Calculated properties

We ran optB88-vdW on TaPd5 in Cmmm and found that its DOS within ~0.2 eV of EF is 0.523 states/eV per atom.

We ran DFT-r2SCAN on L21 AlCo2Ta and found that its DOS within ~0.2 eV of EF is 0.203 states/eV per atom, its Fermi-surface average of vF is 5.002 10⁵ m/s, its spin polarisation near the Fermi level is 100 % and its highest spin moment of any atom is 1.169 μB. In the lab, it shows an ordered moment of 0.75 μB (for Co).

When PtCoY2B in P4/mmm, #123 is calculated with DFT-HSE06, the DOS within ~0.2 eV of EF is 0.424 states/eV per atom, the Voigt–Reuss–Hill shear modulus is 38.59 GPa, the Young's modulus E in the Hill approximation is 103.8 GPa, the C11 is 212.5 GPa, the C12 is 53.69 GPa and the C13 is 44.43 GPa.

We ran MS-PBEl on IrAgNiCo in Pmm2, #25 (ε_[010] = -0.5%, uniaxial) and found that its DOS within ~0.2 eV of EF is 0.886 states/eV per atom, its Fermi-surface average of vF is 3.107 10⁵ m/s, its spin polarisation near the Fermi level is -38.91 %, its highest spin moment of any atom is 2.065 μB, its ΔE vs. the undeformed cell is 0.340 meV atom⁻¹ and its uniaxial stress (+ tensile, − compressive) is -1.175 GPa.

When WTa3 in Fm-3m, #225 (at the lattice parameters of V3W) is calculated with DFT-PBEsol, the DOS within ~0.2 eV of EF is 0.744 states/eV per atom, the Fermi-surface average of vF is 8.156 10⁵ m/s, the directionally averaged bare plasma frequency is 10.89 eV and the (ρλ)_avg over directions is 4.173 10⁻¹⁶ Ω m².

When CoIrNb in P63/mmc, #194 (at p = 12 GPa) is calculated with DFT-r2SCAN, the DOS within ~0.2 eV of EF is 0.701 states/eV per atom.

When Pt2Cu in P63/mmc is calculated with DFT-PBEsol, the DOS within ~0.2 eV of EF is 0.920 states/eV per atom, the directionally averaged bare plasma frequency is 7.266 eV, the unscreened plasma energy in the basal plane is 7.869 eV, the Drude ħω_p (c-axis component) is 5.878 eV, the (ρλ)_avg over directions is 5.869 10⁻¹⁶ Ω m² and the basal-plane ρλ is 5.364 10⁻¹⁶ Ω m².

We ran WC on Zr3YN4 in Pm-3m, #221 and found that its DOS within ~0.2 eV of EF is 0.297 states/eV per atom.

When GaCuRhCa2 in Imm2, #44 is calculated with DFT-PBEsol, the DOS within ~0.2 eV of EF is 0.508 states/eV per atom.

When Rb2NaCaF6 in Fm-3m (at 6 GPa) is calculated with SCAN+rVV10 (remark: doubtful: a missing or small moment may come from starting with too little spin, or none), the DOS within ~0.2 eV of EF is 1.822 states/eV per atom.

We ran DFT (LDA) on CrCuTe4 in P2/m (on the lattice of CrAuTe4) and found that its DOS within ~0.2 eV of EF is 0.406 states/eV per atom, its spin polarisation near the Fermi level is -24.93 % and its highest spin moment of any atom is 2.833 μB.

When YMg3 in Pm-3m, #221 is calculated with DFT-PBEsol, the DOS within ~0.2 eV of EF is 0.899 states/eV per atom, the Fermi-surface average of vF is 4.384 10⁵ m/s, the directionally averaged bare plasma frequency is 4.774 eV and the (ρλ)_avg over directions is 11.21 10⁻¹⁶ Ω m².

We ran DFT-r2SCAN on V2Sn2CGe3 in Pmm2, #25 (at the lattice parameters of Sn2Si2CGe3) and found that its DOS within ~0.2 eV of EF is 0.544 states/eV per atom, its spin polarisation near the Fermi level is 53.31 % and its highest spin moment of any atom is 1.685 μB.

We ran DFT-HSE06 on Sb2CrO2Te3 in I4/mmm, #139 (at the lattice parameters of Sb2CrO2Se3) and found that its DOS within ~0.2 eV of EF is 0.318 states/eV per atom, its spin polarisation near the Fermi level is 23.23 % and its highest spin moment of any atom is 3.166 μB.

When ZnAuZr2 in P4mm, #99 is calculated with DFT-PBEsol, the DOS within ~0.2 eV of EF is 0.404 states/eV per atom, the Fermi-surface average of vF is 4.853 10⁵ m/s, the Voigt–Reuss–Hill shear modulus is 43.03 GPa, the Young's modulus E in the Hill approximation is 116.1 GPa, the C11 is 159.5 GPa and the C12 is 109.7 GPa.

When Pd3Cu2Ge in Cmmm (-3% uniaxial strain along [010]) is calculated with SOGGA, the DOS within ~0.2 eV of EF is 0.256 states/eV per atom, the ΔE vs. the undeformed cell is 4.793 meV atom⁻¹ and the uniaxial stress (+ tensile, − compressive) is -3.765 GPa.

We ran r²SCAN+SOC on ordered ScGa0.5Al1.5 in Pmm2, #25 and found that its DOS within ~0.2 eV of EF is 0.357 states/eV per atom.

When Sc2LaNC2 in P-3m1, #164 is calculated with DFT-r2SCAN, the DOS within ~0.2 eV of EF is 0.958 states/eV per atom.

When V2CSn in R-3m is calculated with DFT-PBEsol, the DOS within ~0.2 eV of EF is 1.006 states/eV per atom, the Fermi-surface average of vF is 3.063 10⁵ m/s, the Voigt–Reuss–Hill shear modulus is 48.32 GPa, the Young's modulus E in the Hill approximation is 130.1 GPa, the C11 is 218.8 GPa and the C12 is 68.39 GPa.

We ran rev-vdW-DF2 on ordered YSb0.2P0.8 in Immm, #71 and found that its DOS within ~0.2 eV of EF is 0.130 states/eV per atom.

When Ta2Mo in Cmcm is calculated with vdW-DF3-opt2, the DOS within ~0.2 eV of EF is 0.822 states/eV per atom.

We ran DFT-r2SCAN on ZnCoZrSc in P4mm, #99 and found that its DOS within ~0.2 eV of EF is 0.617 states/eV per atom, its Fermi-surface average of vF is 3.056 10⁵ m/s, its spin polarisation near the Fermi level is 1.81 % and its highest spin moment of any atom is 1.477 μB.

We ran r²SCAN+SOC on VTa2N3 in Cm, #8 and found that its DOS within ~0.2 eV of EF is 0.055 states/eV per atom.

We ran DFT-HSE06 on AuIn4Sb5 in R3m, #160 and found that its DOS within ~0.2 eV of EF is 0.340 states/eV per atom.

When ZnFe6Ge in P4/mmm, #123 is calculated with DFT (LDA), the DOS within ~0.2 eV of EF is 0.676 states/eV per atom, the spin polarisation near the Fermi level is -1.49 % and the highest spin moment of any atom is 2.339 μB.

When Nb3C2 in P4/mbm is calculated with DFT-HSE06, the DOS within ~0.2 eV of EF is 0.343 states/eV per atom.

When TiPS in Immm, #71 is calculated with DFT-PBEsol, the DOS within ~0.2 eV of EF is 0.158 states/eV per atom.

When CdSnAsSb in R3m (on the lattice of ZnSnAsSb) is calculated with DFT (LDA), the DOS within ~0.2 eV of EF is 0.066 states/eV per atom.

We ran DFT-PBEsol on Hg3La2Sr in P4/mmm, #123 (+3% shear, axes [100] and [001]) and found that its DOS within ~0.2 eV of EF is 0.999 states/eV per atom, its ΔE vs. the undeformed cell is 2.042 meV atom⁻¹ and its shear stress is 0.747 GPa.

We ran rev-vdW-DF2 on Ta2SiP3 in P-4m2, #115 and found that its DOS within ~0.2 eV of EF is 0.233 states/eV per atom.

We ran DFT-PBEsol on V2TiMoSi4 in Pmm2 and found that its DOS within ~0.2 eV of EF is 0.646 states/eV per atom, its Voigt–Reuss–Hill shear modulus is 41.36 GPa, its Young's modulus E in the Hill approximation is 115.2 GPa, its isotropic Poisson ratio (VRH) is 0.393, its longitudinal sound velocity vl (polycrystalline) is 6.558 km/s and its transverse acoustic velocity vT in polycrystalline form is 2.758 km/s.

We ran DFT (LDA) on Ti3S2Se3Te in P3m1, #156 and found that its DOS within ~0.2 eV of EF is 0.385 states/eV per atom.